DFT results

compound  space group  case  theory  result  experiment
Heusler SnNi2Li  -  -  DFT-r2SCAN  crystal density 7.682 g/cm³; mean distance to the closest neighbouring atom 2.574 Å; a 5.945 Å; average nearest-neighbor distance at the 8-coordinate Li site 2.574 Å  a = 5.963 Å (diffraction)
c-BN  -  under biaxial strain of -1% in the (001) plane  DFT-PBEsol  crystal density 3.567 g/cm³; mean distance to the closest neighbouring atom 1.554 Å; min. B–1NN distance 1.554 Å; maximum distance from B to its first-shell neighbors 1.554 Å; out-of-plane strain ε⊥ for the (001) orientation 0.458 %  unstrained BN (cubic, F-43m): density 3.5 g/cm³ (298 K)
rhombohedral V3S2  No. 155  -  DFT-PBEsol  crystal density 5.206 g/cm³; mean distance to the closest neighbouring atom 2.261 Å; a 5.102 Å; c-axis length 9.210 Å; average nearest-neighbor distance at the 8-coordinate V site 2.613 Å  -
A15 V3Sb  -  -  DFT-PBEsol  crystal density 7.892 g/cm³; mean distance to the closest neighbouring atom 2.507 Å; a 4.871 Å; average nearest-neighbor distance at the 12-coordinate Sb site 2.723 Å  a = 4.94 Å (diffraction)
hexagonal AuYO2  No. 194  -  DFT-PBEsol  crystal density 8.163 g/cm³; mean distance to the closest neighbouring atom 2.071 Å; a 3.533 Å; c-axis length 11.96 Å; average nearest-neighbor distance at the 2-coordinate Au site 2.006 Å  -
hexagonal BP  No. 187  -  DFT-r2SCAN  crystal density 3.341 g/cm³; mean distance to the closest neighbouring atom 2.183 Å; a 3.031 Å; c-axis length 2.610 Å; shortest interatomic distance involving B 2.183 Å  BP (cubic, F-43m): density 2.9 g/cm³ (298 K)
rhombohedral TiNaS2  No. 166  -  DFT-PBEsol  crystal density 3.206 g/cm³; mean distance to the closest neighbouring atom 2.539 Å; a 3.472 Å; c-axis length 20.09 Å; average nearest-neighbor distance at the 6-coordinate Ti site 2.459 Å  a = 3.469, c = 20.58 Å (diffraction)
CaF2-type Al2Pt  -  under biaxial strain of +3% in the (110) plane  DFT-PBEsol  crystal density 7.931 g/cm³; mean distance to the closest neighbouring atom 2.554 Å; min. Pt–1NN distance 2.554 Å; maximum distance from Pt to its first-shell neighbors 2.590 Å; out-of-plane strain ε⊥ for the (110) orientation -4.120 %  unstrained Al2Pt (Fm-3m): density 7.963 g/cm³ (X-ray)
cubic AgSc3N  No. 221  -  DFT-PBEsol  crystal density 5.073 g/cm³; mean distance to the closest neighbouring atom 2.372 Å; a 4.380 Å; average nearest-neighbor distance at the 12-coordinate Ag site 3.097 Å  -
NbIr2Al  P4/mmm  -  DFT-PBEsol  crystal density 14.47 g/cm³; mean distance to the closest neighbouring atom 2.634 Å; a 2.878 Å; c-axis length 6.989 Å; average nearest-neighbor distance at the 14-coordinate Ir site 2.856 Å  -
cubic Na  No. 229  under biaxial strain of -1% in the (110) plane  DFT-PBEsol  crystal density 1.061 g/cm³; out-of-plane strain ε⊥ for the (110) orientation 1.083 %  unstrained Na (Im-3m): density 0.971 g/cm³ (at STP)
L12 Ir3V  -  -  DFT-PBEsol  crystal density 19.08 g/cm³; mean distance to the closest neighbouring atom 2.683 Å; a 3.794 Å; average nearest-neighbor distance at the 12-coordinate V site 2.683 Å  a = 3.812 Å (L1_2)